UO<sub>2</sub>Cl<sub>2</sub> in Pnma, no. 62; DFT-HSE06; theoretical energy gap: 3.5 eV
Cd2NF in I-42d; HSE06+D3; theoretical energy gap: 0.8 eV [experimental value: Cd2NF (alloy, Fm-3m): optical gap 2.48 eV (298 K, UV-vis diffuse reflectance)]